Calculated properties

An In atom (bonded to 5 O and 1 H; to 6 O without the defect; 1.93 Å from the defect) at an O vacancy holding two H (charge 0; as two H on metals; the missing O was bonded to 2 In and 2 Zn; nearest metals Zn at 1.9 Å, In at 2.2 Å, Zn at 2.5 Å, In at 2.5 Å and Zn at 3.0 Å) in amorphous oxide with a metal composition of In:Ga:Zn = 3:1:1 was studied in LAK on r2SCAN geometries (remark: such values missed their lab check, which had only other elements; a learned potential made the glass), where its C_Q (e²qQ/h) of ¹¹⁵In equals -135 MHz.
Within r2SCAN on HSE06 geometries, the V_O–Li_Zn center in IGZO in P2/m, monoclinic (Ga and Zn ordered in rows, charge 0, spin 1/2, on the O site with 3 In and 1 Zn at a mean 2.12 Å, about Cs symmetry, nucleus: In with 6 O at 2.14 to 2.21 Å, 5.79 Å from the atom with the most spin) (remark: this charge is never the stable one; the isotropic part lacks core polarization) is found to have an isotropic part of the ¹¹⁵In hyperfine interaction of 58.2 MHz and an anisotropic ¹¹⁵In hyperfine interaction constant b (A∥ = a + 2b) of 0.45 MHz.
A Hf atom (bonded to 8 O at 2.07 to 2.50 Å; 4.8 Å into the amorphous HfO2 from the SiO2/HfO2 interface nearest the channel's lower face) in a stack of Al-doped HfO2/SiO2 gate stack on Si(001) was studied in DFT-HSE06 (remark: one small model of the interface), where its IAO atomic charge of hafnium in the electronic ground state equals 1.58 e.
HfNi3 in P63/mmc, hexagonal (r²SCAN geometry) was studied in r2SCAN + spin-orbit coupling, where its a-axis ρ₀λ figure of merit in the constant-mean-free-path approximation equals 54.7 ×10⁻¹⁶ Ω m², its ρλ along the c axis at constant λ equals 24.6 ×10⁻¹⁶ Ω m² and its ρ×λ figure of merit (constant mean free path, from the isotropic average of the conductivity tensor) equals 38.9 ×10⁻¹⁶ Ω m².
the gas-phase reaction ScCl → Sc + Cl was studied in a collision-limit estimate on PBE0-D3(BJ) (remark: not checked against measurements; a ground state's spin is unsure), where its common logarithm of an upper bound on the high-pressure-limit rate constant in s⁻¹ at 200 °C equals -34.4, its common logarithm of an upper bound on the high-pressure-limit rate constant in s⁻¹ at 300 °C equals -25.7 and its common logarithm of an upper bound on the high-pressure-limit rate constant in s⁻¹ at 400 °C equals -19.6.
A surface Al atom (bonded to 5 O; 1.9 Å below the adsorbate-free surface's top heavy atom) beside intact adsorbed AlMe2(OiPr) on amorphous Al2O3 with 7.2 OH per nm² (coverage 0.90 per nm²) was studied in r2SCAN ΔSCF on r2SCAN+rVV10 geometries (remark: its lab check passed, but had no case like this; one small patch, and a learned potential made the glass; the surface is metastable, as it has a lower form; its calibration, in a metal, may not carry over; a bond of the surface opens), where its Al 2p3/2 binding energy (referenced to the vacuum level of the adsorbate-free surface, calibrated to one measured line) equals 79.85 eV.
Within LAK on r2SCAN geometries, an In atom (bonded to 6 O; 3.89 Å from the defect) at an O vacancy (charge 0; the missing O was bonded to 1 In and 3 Zn; nearest metals In at 1.7 Å, Zn at 1.7 Å, Zn at 1.7 Å, Zn at 2.6 Å and Zn at 3.3 Å) in indium zinc oxide (amorphous, 1 In per 1 Zn) (remark: such values missed their lab check, which had only other elements; a learned potential made the glass) is found to have a C_Q (e²qQ/h) of ¹¹⁵In of -164 MHz.
Within LAK, platinum(II,IV) oxide in Pm-3n, cubic (r²SCAN geometry) is found to have a product of bulk resistivity and electron mean free path, ρ₀λ, for constant mean free path of 16.7 ×10⁻¹⁶ Ω m².
Within ωB97M-V/SMD//B3LYP-D4, the aqueous cleavage of the Si-H bond of Si(OSiH3)(SiH3)(OH)-H (a cluster model of silicon with oxygen) by OH⁻ (associative pathway, 3 additional explicit waters, etchant concentration 1 mol/L) (remark: this method missed its lab check) is found to have an electronic energy of the reactant complex relative to the isolated reactants of -82.9 kJ mol⁻¹, an electronic energy of TS1 (Si–O bond formation and 2 H transfers) relative to the separated reactants of -22.4 kJ mol⁻¹, a first-intermediate (adduct) electronic energy relative to the free reactants of -78.8 kJ mol⁻¹, an electronic energy of the second transition state (Si–H bond breaking) with respect to the isolated reactants of -44.4 kJ mol⁻¹, a relative electronic energy of the second intermediate (bond cleaved, new group at the center, separated reactants set to zero) of -56.2 kJ mol⁻¹ and an electronic energy change from the separated reactants to transition state 3 (hydrogen transfer) of -51.6 kJ mol⁻¹.
gaseous InF2(NH2) (name: amidodifluoroindium) was studied in r2SCAN-D4//ωB97X-D3(BJ) (remark: not checked against measurements), where its vertical ionisation energy (VIE) equals 10.49 eV, its AIE equals 9.61 eV, its E(neutral) − E(anion) with both at the neutral equilibrium geometry equals 0.73 eV, its adiabatic EA equals 1.75 eV and its anion VDE equals 2.87 eV.
Within rev-vdW-DF2, iridium trifluoride in R-3c, rhombohedral (remark: not checked against measurements) is found to have an enthalpy of formation of -1.34 eV per atom. Experiment gives it a formation enthalpy of -1013 kJ/mol for Ir2F6 (0 K).
Within DFT-r2SCAN, gallium oxide in C2/m, monoclinic (β-Ga2O3 structure, b < c < a, β = 104°, (100)[001] shear, other stress components relaxed) (remark: not checked against measurements) is found to have a γ_eng at τ_peak of 21.9 %.
Within CCSD(T)//ωB97X-D3(BJ), dissociative electron attachment to gas-phase Bi(NH2)3 forming NH2⁻ and Bi(NH2)2 (remark: not checked against measurements) is found to have a thermochemical reaction threshold ΔE(0 K) of 1.78 eV.
trimethylgallium adsorbed on clean In0.5Ga0.5As(110) (coverage 0.69 per nm², reacted: split into GaC2H6 (on As) and CH3 (on Ga), 1 Ga-C bond opened) was studied in ωB97M-V//r2SCAN+rVV10 (remark: the same calculation in r2SCAN+rVV10 missed its lab check; the alloy is an ordered stand-in; other products may be lower), where its adsorption energy with surface reaction, referenced to the gas-phase molecule (exothermic negative) equals -1.48 eV.
interstitial C at the RuAl(110)/N-terminated TiN(111) interface (most stable interstitial site, one solute atom per 1.64 nm², matched at 13:21 surface cells, rotated by 11.3°, TiN strained by 1.7% and -1.2%) was studied in DFT-r2SCAN (remark: not checked against measurements; an idealized interface, with no sites tried inside the TiN), where its interstitial segregation energy with respect to bulk RuAl (negative if segregation is exothermic) equals -0.27 eV.
The H_i–N_O center in monoclinic hafnium oxide (charge-state-specific ground-state geometry) was studied in DFT-HSE06 (remark: not checked against measurements), where its change in charged-state formation energy at E_F = VBM, q = +2, hydrostatic ΔV/V = -1.5% equals 52 meV, its change in charged-state formation energy at E_F = VBM, q = +2, hydrostatic ΔV/V = +1.5% equals -73 meV, its change in defect formation energy at -2% biaxial strain in the (001) plane for charge state +2, with the Fermi level at the VBM equals -21 meV, its change in defect formation energy at +2% biaxial strain in the (001) plane for charge state +2, with the Fermi level at the VBM equals -97 meV, its formation energy change ΔE_form at the VBM for defect charge +2 (uniaxial stress ∥ [100], -1% strain) equals -26 meV and its formation energy change ΔE_form at the VBM for defect charge +2 (uniaxial stress ∥ [100], +1% strain) equals 25 meV.
Within DFT (LDA), tetragonal (P42/nmc) ZrO2 with uncompensated vacancies on 1.56% of the O sites (clamped to the polar phase's (111) plane at +2% biaxial strain, in its own lowest orientation, Zr32O63 cell) (remark: not checked against measurements) is found to have an orientationally averaged ε_∞ of 5.80.
An ordered monolayer of the phosphonic acid C10H6F17O3P (R-PO(OH)2 → RPO3H* + H*, R = 1H,1H,2H,2H-perfluorodecyl, H* on a surface anion) on adsorbate-free Cu2O(111) (coverage 1.61 molecules nm⁻², 1 per surface cell) was studied in rev-vdW-DF2 (remark: this kind of calculation missed its lab check; such changes were mostly too negative; a non-stoichiometric surface may be more stable; protons moved, so the layer isn't quite the equation's product; includes a rearrangement of the surface), where its work function change upon coating (vacuum level shift, no band bending) equals -1.17 eV.
atomic O adsorbed on Si-terminated IrSi(011) (axes b < a < c) (in-plane cell area 1.57 nm²) was studied in optB88-vdW//rev-vdW-DF2 (remark: not checked against measurements; the surface itself rearranges; may be far too high, as forms that rebuild the surface were set aside), where its adlayer formation energy per adsorbate at 14.0/nm², with gas-phase O2 as the reference state equals -2.48 eV and its adlayer formation energy per adsorbate at 14.6/nm², with gas-phase O2 as the reference state equals -2.36 eV.
Al_i in ordered Hf0.5Zr0.5O2 in P21, monoclinic (atomically ordered alloy) was studied in DFT-HSE06 (remark: a lower state may be missing; this method missed its lab check), where its maximum stable charge state, q_max equals 3 e and its lowest value of q among the stable charge states equals -1 e.
Within HSE06 (partly with r2SCAN force constants) + T-matrix and Boltzmann transport, Co_C in cubic diamond (carbon) (q = +1, n_def = 1 × 10²⁰ cm⁻³, no scattering by free carriers) (remark: the same calculation in r2SCAN missed its lab check on dopants that give free carriers; from a small supercell, whose images affect the defect strongly) is found to have a reduction in lattice thermal conductivity at room temperature of 74 % and an extra thermal resistivity at room temperature of 1.1 m K/kW.
Within DFT-PBEsol, S substituting for Ni at the coincidence interface of NiAl(110) with Ta-terminated WC-type TaN(0001) (one solute atom per 1.51 nm², matched at 13:20 surface cells, rotated by 16.1°, TaN strained by 1.5% and -0.6%) (remark: not checked against measurements; an idealized interface, with no sites tried inside the TaN) is found to have an energy change on moving the solute from a substitutional site in bulk NiAl to the most stable segregation site of -2.00 eV.
Within ωB97M-V//ωB97X-D3(BJ), the gas-phase ligand exchange IrH(CO)4 + SiH2Cl2 → IrCl(CO)4 + SiH3Cl (remark: not checked against measurements) is found to have an enthalpy of reaction at 298 K of 99.1 kJ mol⁻¹, a ΔG_rxn (100 °C, 1 bar) of 100.3 kJ mol⁻¹, a ΔG_rxn (200 °C, 1 bar) of 100.9 kJ mol⁻¹, a ΔG_rxn (300 °C, 1 bar) of 101.4 kJ mol⁻¹ and a ΔG_rxn (400 °C, 1 bar) of 102.0 kJ mol⁻¹.
Si–N bond cleavage by HF together with H3O⁺ in the silicon nitride cluster model Si(NH2)3-NHSiH3 in aqueous solution (associative mechanism, 3 additional explicit waters, preformed etchant complex at 1 mol/L) was studied in LC-ωPBE-D3(BJ)/SMD//B3LYP-D4 (remark: this method missed its lab check; the change with temperature is unreliable; probably overstates the barrier, as another protonated group would leave first; another path, with a much lower barrier, may be taken instead; ωB97M-V's Si-N barriers are far below those from measured etch rates), where its common logarithm of the transition-state theory (TST) rate per bond per second with 1 molar pre-associated etchant at 80 °C equals 3.8.
A surface O atom (bonded to Si, and to Si of the adsorbate; 0.3 Å below the adsorbate-free surface's top heavy atom) beside the adsorbed product of the step O-Si(nPr)(OMe)2* + H → O-Si(OMe)2* + C3H8 (earlier: Si(nPr)(OMe)3 binds at O-H and loses OMe as MeOH) on low-cristobalite SiO2 (101) facet terminated by single silanols at 4.9/nm² (0.61 nm⁻² coverage) was studied in r2SCAN ΔSCF on r2SCAN+rVV10 geometries (remark: its lab check passed, but had no case like this; the product may have lower forms), where its O 1s binding energy (referenced to the vacuum level of the adsorbate-free surface, calibrated to one measured line) equals 538.15 eV, its binding energy offset of the oxygen 1s photoemission peak from the substrate's own peak equals 0.18 eV, its O 1s CLS in the initial-state approximation, relative to the substrate peak equals 0.32 eV and its relaxation contribution to the O 1s chemical shift with respect to the substrate peak equals -0.14 eV.
Within rev-vdW-DF2//r2SCAN+rVV10, a neutral N atom on Si's site in 4H-SiC(0001):H surface (in-plane supercell area of 0.98 nm²) (remark: r2SCAN+rVV10 missed its lab check; includes a rearrangement of the surface; the dopant has lost some of that site's bonds) is found to have a segregation energy from the fifth atomic layer to the top atomic layer (negative if favourable) of -1.86 eV and a segregation energy from the fifth atomic layer to the third atomic layer (negative if favourable) of -0.29 eV.
polar orthorhombic HfO2 (No. 29) with Al on 12.5% of cation sites, filling adjacent cation planes perpendicular to the b axis one after another, and compensating vacancies on 3.12% of O sites (stress-free Hf28Al4O62 cell, monodomain, 1 = long axis, 3 = polarization direction with fluorite as the nonpolar reference) was studied in r2SCAN+rVV10 (remark: not checked against measurements), where its stiffness matrix element C44 equals 94 GPa, its stiffness matrix element C55 equals 78 GPa and its stiffness matrix element C66 equals 115 GPa.
Al_1 on Ti(0001) (no reaction with the surface) was studied in r2SCAN+rVV10 (remark: this method missed its lab check; the slab's magnetism may be an artefact), where its E_b = E_slab + E_atom − E_slab+atom equals 3.66 eV.
wurtzite ZnO alloyed with Sr at 4.17% of the cation sites (zero pressure, one Zn46Sr2O48 SQS) was studied in DFT-PBEsol (remark: not checked against measurements), where its longitudinal sound velocity v_33^D equals 6.18 km s⁻¹.
Within DFT-r2SCAN, an O atom (bonded to 2 In, 1 Ga and 1 Zn; to 3 In and 1 Ga without the defect; 2.42 Å from the defect) at an O vacancy (charge +2; the missing O was bonded to 2 In and 2 Ga; nearest metals Ga at 2.2 Å, In at 2.3 Å, In at 2.5 Å, Ga at 2.8 Å and Zn at 3.3 Å) in amorphous oxide with a metal composition of In:Ga:Zn = 4:1:1 (remark: such values missed their lab check; a learned potential made the glass; includes a lasting rearrangement of the glass) is found to have a ¹⁷O QCC (C_Q) of 2.60 MHz and an electric field gradient asymmetry parameter of 0.40.
Within r2SCAN with HSE06 band edges, Ni_B in boron nitride in F-43m, cubic (atoms exchanged with reservoirs of the pure elements) (remark: not converged with the cell's size; not checked against measurements) is found to have a defect formation energy E^f for a mid-gap Fermi level of 6.89 eV and a lowest-formation-energy charge state at midgap of 0.00 e.
gaseous BCl2 (name: boron dichloride) was studied in ωB97M-V//ωB97X-D3(BJ), where its AIE equals 7.20 eV.